DFT results

| Compound | Space group | System | Theory | Remark | Result | measured |
|---|---|---|---|---|---|---|
| MgAl | P-6m2, hexagonal | - | MACE-MPA-0 (machine-learned potential) | - | shear modulus (Hill average) 19.70 GPa; Young's modulus (Hill average) 52.53 GPa; energy relative to the CuPt type structure 6.38 meV/atom; Poisson's ratio (Hill average) 0.333; longitudinal speed of sound in a polycrystal 6.040 km/s; transverse speed of sound in a polycrystal 3.020 km/s | - |
| GePb8C | Imm2, orthorhombic | - | PBE | - | density 8.074 g/cm³; mean distance to the nearest neighbour 2.808 Å; lattice constant a 4.189 Å; lattice constant b 4.644 Å; lattice constant c 36.84 Å; mean distance from the Pb site to its 4 nearest neighbours 2.967 Å | - |
| CdZnSSe | P3m1, trigonal | ε_biax = +3% in the (11-20) plane | GLLB-SC | - | hole mass (harmonic mean over directions) 0.392 m_e | - |
| Ge5Si9 | R3m, rhombohedral | - | PBEsol | - | volume 20.9 Å³/atom | - |
| WZ InP | - | -3% biaxial (11-20) strain at constant perpendicular cell length | PBEsol | - | hole mass (harmonic mean over directions) 0.192 m_e; energy relative to the unstrained cell 24.86 meV/atom; mean in-plane stress, positive in tension -5.368 GPa | InP (P63mc): hole mass = 0.25 m_e (nanostructure, in the basal plane, magneto-photoluminescence up to 29 T) |
| HfGeO4 | Cmmm | - | vdW-DF-cx | - | hole mass (harmonic mean over directions) 1.697 m_e | - |
| GaAlBN3 | P3m1 | at 12 GPa | PET-MAD-S 1.6 (machine-learned potential) | - | volume 8.8 Å³/atom | - |
| Na2CuClBr2 | P3m1, trigonal | - | PBE | - | computed smallest direct gap 1.376 eV | - |
| Al2O3 | Fdd2, orthorhombic | - | HSE06@PBE | - | computed band gap 6.16 eV | Al2O3 (phase not stated): band gap = 8.7 eV (approximate value) |
| orthorhombic NaOH | - | uniaxial strain ε = -4.5% along [010] | SCAN | - | computed band gap 3.54 eV | - |
| SrCaCu2O4 | P4/mmm, tetragonal | +1% biaxial (001) strain at constant perpendicular cell length | PBEsol | - | density of states within about 0.2 eV of the Fermi level 0.183 states/eV per atom; energy relative to the unstrained cell 2.786 meV/atom | - |
| R8 Ge | - | - | Tersoff (force field) | doubtful: it relaxed to a cell whose proportions differ from the given one's by over 8% | volume 20.7 Å³/atom | Ge (Fd-3m): volume = 22.63 Å³/atom (298 K, diffraction) |
| WSSe | - | 2D form, biaxial strain ε_∥ = +1% | HSE03 | doubtful | electron affinity 3.46 eV | - |
| HfV4Si3 | I4/mcm, tetragonal | - | rev-vdW-DF2 | - | energy of formation -0.40 eV/atom | - |
| LaNd3Cr4O12 | Pm, monoclinic | - | PBE+U | - | lattice constant a 5.495 Å; lattice constant b 7.825 Å; lattice constant c 5.616 Å; β of the conventional cell 90.00 ° | - |
| Li2ClF | P4/mmm, tetragonal | +3% uniaxial deformation along [100], cell otherwise fixed | PBEsol | - | computed smallest direct gap 6.328 eV | - |
| In2B3PSb4 | R3m, rhombohedral | - | PW91 | - | density of states within about 0.2 eV of the Fermi level 0.359 states/eV per atom | - |
| Cd3Pb2SiCl18 | - | 2D form, same cell size and shape as Zn3Pb2SiCl18 | HSE06@PBE | - | computed band gap 2.75 eV | - |
| MoCoAl10 | R-3, rhombohedral | ε_biax = +1.6% in the (0001) plane | PET-OMat-S (machine-learned potential) | - | energy relative to the unstrained cell 4.323 meV/atom; mean in-plane stress, positive in tension 2.728 GPa | - |
| SnWO5 | Cc, monoclinic | uniaxial strain ε = -2% along [010] | r²SCAN | doubtful | mean electron mass 1.37 m_e | - |
| Mg2SnSiN4 | I-4, tetragonal | ε_biax = -3% in the (001) plane | PBEsol | - | lattice constant a 4.570 Å; lattice constant c 9.147 Å; density 4.372 g/cm³; mean distance to the nearest neighbour 1.873 Å; shortest distance from N to its first shell of neighbours 1.760 Å; longest distance from N to its first shell of neighbours 1.760 Å | - |
| Bi2RuFeO6 | R3, rhombohedral | ε_biax = -1% in the (0001) plane | PBE | - | spin polarisation near the Fermi level 32.01 %; largest spin moment on one atom 3.565 μB | - |
| Nb2AsP | Pc, monoclinic | - | r²SCAN | - | shortest distance from As to its first shell of neighbours 2.580 Å; longest distance from As to its first shell of neighbours 2.605 Å | - |
| SnSSe | - | 2D form | HSE03 | - | computed smallest direct gap 2.008 eV | - |